First-principles data

At the HSE06 level, cubic dilithium oxide in Fm-3m, no. 225 shows a volume of 7.9 Å³/atom. Experiment gives it a volume of 8.23 Å³/atom (diffraction).